We ran r²SCAN on trigonal InSrNaF6 in P312, #149 and found that its lowest optical-branch frequency at the BZ center (negative for an imaginary mode) is 69.28 cm⁻¹, its relative permittivity ε_r (electronic contribution, averaged over directions) is 2.014, its zero-frequency electronic refractive index (directional average) is 1.419 and its optical anisotropy Δn (n_e − n_o) is -0.007.

We ran LDA on monoclinic NaTlTeBr4Cl2 in C2, #5 (remark: doubtful: it relaxed to a cell whose proportions differ from the given one's by over 8%) and found that its electron effective mass is 0.60 m_0.

When triclinic Cd2GeSiAsP3 in P1, #1 is calculated with PET-OMAD-S (machine-learned potential), the cell volume per atom is 22.2 Å^3/atom.

When tetragonal Pb3SnLa4O4 in I4mm, #107 is calculated with GGA-PBEsol (remark: doubtful), the N(E) within ~0.4 eV of E_F is 0.299 states/eV per atom.

We ran HSE06 on monoclinic VZr2HfN4 in P2/m, #10 and found that its calculated band gap is 0.00 eV.

When thortveitite-type YPS ((001) in-plane biaxial strain of -2%) is calculated with r²SCAN, the unit-cell parameter a is 6.746 Å, the unit-cell parameter b is 8.811 Å, the cell length c is 4.832 Å, the calculated density is 4.079 g/cm^3, the mean nearest-neighbour distance is 1.734 Å and the shortest Y–neighbor distance in the first coordination shell is 2.226 Å. When Y2Si2O7 (C2/m) is measured, a = 6.873, b = 8.97, c = 4.718 Å (298 K, on the paper's own axes). When unstrained Y2Si2O7 (β, C2/m) is measured, the density is 4.02 g/cm³ (theoretical (X-ray) density).

When triclinic cupric selenite (CuSeO3) in P-1, #2 (4 GPa) is calculated with evGW0@r²SCAN (remark: not the ground state), the calculated band gap is 3.70 eV. Measurements on CuSeO3 (phase not stated) at ambient pressure find a band gap of 3.9 eV.

When trigonal ZnGeSe2 in P3m1, #156 is calculated with vdW-DF3-opt1, the electron effective mass is 0.24 m_0.